First-principles data

cubic CsGeI3 | CHGNet 0.3.0 (machine-learned potential) | shear modulus (Hill average) 4.06 GPa | Young's modulus (Hill average) 11.42 GPa | elastic constant C11 25.12 GPa | elastic constant C12 17.48 GPa | elastic constant C44 4.23 GPa | Poisson's ratio (Hill average) 0.405
orthorhombic SnF2Br2 [Cmmm], under biaxial strain of +2.4% in the (010) plane, other dimensions fixed | HSE06 hybrid DFT | theoretical smallest direct gap 2.710 eV
trigonal TaSiC2 [P3m1], under uniaxial strain of +1.5% in the [0001] direction | DFT (PBE) | mean transverse strain -0.308 %
hexagonal BAs [P6_3/mmc], -0.5% biaxial strain parallel to (0001) | rev-vdW-DF2 | energy relative to the unstrained cell 1.286 meV/atom | mean in-plane stress, positive in tension -2.249 GPa
rhombohedral Pt2Mn3Fe5 [R-3m] | PET-OMat-S (machine-learned potential) | bulk modulus 106 GPa
CdTe | DFT (PBE) | Poisson's ratio (Hill average) 0.332 | longitudinal speed of sound in a polycrystal 3.109 km/s | transverse speed of sound in a polycrystal 1.559 km/s | elastic Debye temperature 157.3 K [measured: Poisson's ratio 0.41 (zincblende), longitudinal speed of sound 3.08 km/s, transverse speed of sound 1.7 km/s (zincblende, 300 K), Debye temperature 158 K]
Ga4TeSeS2 [Fmm2] | DFT-LDA (remark: doubtful: it includes the strain energy of another functional's geometry) | formation energy -0.39 eV per atom
trigonal Ga2BiN3 [P3m1] | DFT (PBE) (remark: doubtful: the gap is so narrow that the bands may be crossed or inverted) | theoretical smallest direct gap 0.280 eV
hexagonal ordered In0.5Al0.5N [P-6m2], lattice fixed to that of GaAlN2 | HSE06@PBE | theoretical band gap 2.92 eV [measured: In0.5Al0.5N (alloy, wurtzite, P63mc): optical gap 2.56 eV (film, sputtered on sapphire, degenerate n-type 10^20-10^21 cm-3, Burstein-Moss shifted)]
cubic perovskite CoNdO3 | DFT (PBE) | formation energy -2.10 eV per atom
BaSrIn2O5 [Cc], +1.5% uniaxial strain along [100], other dimensions held | DFT (PBE) | theoretical smallest direct gap 0.987 eV
BaSrRu2O6 [Amm2] | DFT-LDA (remark: doubtful: it includes the strain energy of another functional's geometry) | formation energy -2.10 eV per atom
ZnTiO3 [R-3], on the lattice of CdTiO3 | DFT (PBE) (remark: doubtful) | hole mass (harmonic mean over directions) 1.961 m_e
MnP-type NiSi, under uniaxial strain of +1% in the [001] direction | DFT (PBE) | density of states within about 0.2 eV of the Fermi level 0.300 states/eV per atom | energy relative to the unstrained cell 0.609 meV/atom | uniaxial stress, positive in tension 1.307 GPa
Ba2PCl [R-3m], -0.8% uniaxial strain along [11-20] | DFT (PBEsol) | volume 33.8 Å³ per atom [measured: unstrained Ba2PCl (R-3m): volume 35.15 Å³/atom (diffraction)]
tetragonal Co2LaGeSi [I4mm], -1.5% biaxial strain parallel to (110) | DFT (PBE) | volume 16.4 Å³ per atom